DFT results

compound  space group  theory  remark  enthalpy of formation [eV per atom]  experiment
TaWC  P3m1, No. 156  PET-OMAD-S (machine-learned potential)  -  -0.37  -
ZrSe2  P2_1/c, No. 14  DFT-LDA  doubtful: it includes the strain energy of another functional's geometry  -1.32  -
MoSeS  C2/m, No. 12  optB86b-vdW  doubtful: it includes the strain energy of another functional's geometry  -0.87  -
ordered NiSb0.5As0.5  P-6m2, No. 187  MACE-MPA-0 (machine-learned potential)  -  -0.25  -
brannerite-type ThTi2O6  -  r2SCAN meta-GGA  -  -3.62  formation enthalpy -3097 kJ/mol (298 K, oxide melt drop solution calorimetry)
FeNiTi2O6  R3, No. 146  DFT (PBEsol)  -  -2.22  -
Ca2SbCl  P3m1, No. 156  PET-OMAD-S (machine-learned potential)  -  -1.50  -
ordered Mg0.125Zn0.875S  P3m1, No. 156  DFT (PBE)  -  -0.88  -
ZrSiC2  R3m, No. 160  LAK  doubtful: it includes the strain energy of another functional's geometry  -0.04  -
PdPt2Au2Ag  Amm2, No. 38  TPSS  doubtful: it includes the strain energy of another functional's geometry  0.00  -
Ba4ZrTiSn2O12  I4/mmm  DFT (PBE)  doubtful: it includes the strain energy of another functional's geometry  -2.61  -
Hf4Ni4SiGe3  P-43m, No. 215  MACE-MPA-0 (machine-learned potential)  -  -0.73  -
ordered Ga0.8Al0.2P  Imm2, No. 44  DFT (PBEsol)  doubtful: it includes the strain energy of another functional's geometry  -0.42  -
TiSi  Cmmm  DFT-LDA  doubtful: it includes the strain energy of another functional's geometry  -0.60  TiSi (Pnma): formation enthalpy -39.2 kcal/mol, or -0.85 eV/atom (298 K)
PtSeTe  P3m1, No. 156  DFT (PBE)  doubtful: it includes the strain energy of another functional's geometry  -0.33  -
spinel LiTi2O4  Fd-3m  AM05  -  -3.02  -